Simulation summary

| formula | space group | case | method | result | experiment |
|---|---|---|---|---|---|
| GaCuCr | P6_3/mmc | - | r2SCAN | shear modulus 73 GPa; Young's modulus 182 GPa | - |
| Ba2CaMoO6 | Fm-3m | - | derived from G0W0 with the Bethe-Salpeter equation (from r2SCAN) | computed mismatch between the optical gap and 2.1 eV 0.86 eV | - |
| Mn7O6Cl2 | P2 | - | r2SCAN+U | computed band gap 1.4 eV | - |
| KAu3Te2 | C2/m | - | r2SCAN | density 9.02 g/cm³; energy above competing phases 92 meV/atom; cohesive energy 2.94 eV/atom; states at Fermi level 0.06 per eV per atom | - |
| Pd2La | Fd-3m | - | PBE | magnetic moment 0.0 μB per atom | - |
| Bi3TiLa5 | P6_3/mcm | - | r2SCAN+rVV10 | magnetic moment 0.0 μB per atom | - |
| LiPd2InO6 | C2/m | - | r2SCAN | formation energy -1.0 eV per atom | - |
| Lu2PbF8 | P-1 | - | HSE06 | formation energy -3.7 eV per atom | - |
| Tl2TcCl6 | Fm-3m | - | r2SCAN | volume 27 Å³ per atom | - |
| Mn2CuF6 | P2/c | - | r2SCAN+U | volume 13 Å³ per atom | - |
| antimony(III) hydride | P2_13 | - | r2SCAN+D4 | formation energy 0.3 eV per atom | - |
| Hf3O4S2 | P-3m1 | - | r2SCAN+rVV10 | density 8.38 g/cm³; cohesive energy 7.30 eV/atom | - |
| YAgS2 | R-3m | - | r2SCAN+rVV10 | magnetic moment 0.0 μB per atom | - |
| CoNb3B4 | Immm | - | PBE | shear modulus 152 GPa; Young's modulus 377 GPa | - |
| MgHgSe2O6 | P2_1/c | - | HSE06 | computed least direct gap 4.60 eV | - |
| Nb4Ba3O13 | I4/mmm | - | r2SCAN | density 5.84 g/cm³; energy above competing phases 103 meV/atom; cohesive energy 6.49 eV/atom | - |
| ThFeI4Cl2 | C2/m | - | r2SCAN+U | density 4.16 g/cm³; energy above competing phases 70 meV/atom | - |
| plumbous bromide | P-3m1 | - | r2SCAN+rVV10 | share of Pb s in the valence edge 17 % | - |
| HfFeTe | P-3m1 | spin-restricted | r2SCAN+rVV10 | formation energy -0.3 eV per atom | - |
| Cs2Tl2SI2 | I4/mmm | - | r2SCAN+rVV10 | magnetic moment 0.0 μB per atom | - |
| Rb2AgFeCl6 | I4/m | - | r2SCAN+U+rVV10 | magnetic moment 0.0 μB per atom | - |
| lithium gallium disulfide | I-42d | - | PBEsol | computed least direct gap 3.00 eV | LiGaS2 (orthorhombic Pna21): band gap = 4.15 eV (single crystal, optical absorption) |
| Cr2Y2C3 | C2/m | - | r2SCAN | magnetic moment 0.0 μB per atom | - |
| silicon(IV) oxide | I-4 | - | r2SCAN | density 1.49 g/cm³; energy above competing phases 129 meV/atom; cohesive energy 6.34 eV/atom | SiO2 (amorphous, fused quartz fiber): density = 2.2 g/cm³; SiO2 (α-quartz, P3121): cohesive energy = 6.3861 eV per atom (0 K) |
| SnSrK2I6 | C2 | - | r2SCAN | density 3.63 g/cm³; cohesive energy 2.83 eV/atom | - |
| Be2AsN3 | Cmc21 | - | r2SCANh | magnetic moment 0.0 μB per atom | - |
| TcMnBa2O6 | R3m | - | r2SCAN+U | formation energy -2.5 eV per atom | - |
| CoHf2P | P2_1/m | - | r2SCAN | volume 16 Å³ per atom | - |
| MnBaS3 | P6_3/mmc | - | PBE | largest atomic moment 2.60 μB; magnetisation 0.00 T; lead of parallel spins over the best other order -78 meV per magnetic atom | - |
| MgH2SO4F2 | Pnma | - | HSE06+D3 | volume 12 Å³ per atom | - |
| YbZnSn | P63mc | - | r2SCAN | shear modulus 42.8 GPa; Young's modulus 103 GPa | - |
| K2PdI3Br3 | R3m | - | r2SCAN | formation energy -1.0 eV per atom | - |